DFT results

1. orthorhombic Br3Cs2F2IRu (Fmm2): DFT (r2SCAN) (remark: doubtful) hole mass (harmonic mean over directions) 2.396 m_e
2. TaPd6Te (P4/mmm), neutral Te vacancy, 32-atom cell, from the pure elements: hybrid DFT (HSE06) (remark: doubtful: it includes the strain energy of another functional's geometry) formation energy 1.8 eV
3. trigonal barium iridium palladium oxide (BaIrPdO6) (P312), (11-20) slab, 5.2 Å film: DFT (r2SCAN) largest spin moment on one atom 0.425 μB
4. tetragonal thallium zinc fluoride (Tl2ZnF4) (I4/mmm), (001) slab, 13.8 Å film: HISS ionization energy 7.2 eV
5. Pd4Au3 (Immm): DFT (r2SCAN) lattice constant a 2.820 Å, lattice constant b 3.987 Å, lattice constant c 19.91 Å, density 15.08 g/cm³, mean distance to the nearest neighbour 2.808 Å, shortest distance between two atoms 2.798 Å
6. HfPd2Au6, (100) film, about 12 Å thick (on the ordered crystal's own axes), with Ag for the outermost Au: DFT-PBEsol mean distance to the nearest neighbour 2.806 Å, height between the outermost atoms 10.73 Å, distance from a replaced site to the nearest atom of the rest of the film 2.775 Å
7. orthorhombic ruthenium boride (RuB2) (Pmmn), vanadium dopant on a Ru site, 1 in 8: DFT-PBEsol density of states within about 0.4 eV of the Fermi level 0.204 states/eV per atom
8. tetragonal titanium palladium germanide (Ti2Pd9Ge) (P4/mmm), Li_Pd center (site 3 of 4), 1 in 36: DFT-PBEsol substitution energy 0.5 eV
9. LiO (C2/m), Mg substituting for Li, 1 in 24: DFT (r2SCAN) calculated widest gap near the Fermi level 1.704 eV, calculated gap between filled and empty levels 1.704 eV; vs lab value: undoped LiO (P63/mmc): optical gap 3.0 eV (powder, 295 K, UV/Vis diffuse reflectance)
10. Al2AsSb (Pmc21): DFT-PBEsol volume 26 Å³/atom
11. Ti2Ag (I4/mmm), Pt substituting for Ti, 1 in 18: DFT-PBEsol density of states within about 0.4 eV of the Fermi level 0.878 states/eV per atom
12. monoclinic hafnium zirconium tantalum telluride (HfZrTaTe6) (Cm): r2SCAN+D3(BJ) density 7.452 g/cm³, mean distance to the nearest neighbour 2.837 Å, lattice constant a 17.84 Å, lattice constant b 3.860 Å, lattice constant c 8.306 Å, β of the conventional cell 108.7 °
13. monoclinic strontium platinum iodide (Sr2PtI) (P21/m), V_I^{0} center, 32-atom cell, from the pure elements: r2SCAN+D3(BJ) (remark: doubtful: it includes the strain energy of another functional's geometry) formation energy 3.9 eV
14. Al5P3As2 (C2), neutral As vacancy, 30-atom cell, from the pure elements: SevenNet-0 (machine-learned potential) formation energy 3.6 eV
15. BaIrRhCu (R3m), neutral Cu interstitial, 32-atom cell, from the pure elements: DFT (r2SCAN) (remark: doubtful) formation energy 1.4 eV
16. rhombohedral potassium iridium fluoride (KIrF6) (R-3m), (11-20) slab, 15.2 Å film: hybrid DFT (HSE06) net magnetic moment 0.2 μB/atom